Computed values

At the rVV10 level, C₄H₉N₇ (space group P2₁/m) (external pressure of 2 GPa) shows an average volume per atom of 8.1 Å^3/atom. Measurements on C4H9N7 (P21/m) at ambient pressure find a volume of 9.42 Å³/atom (273 K, diffraction).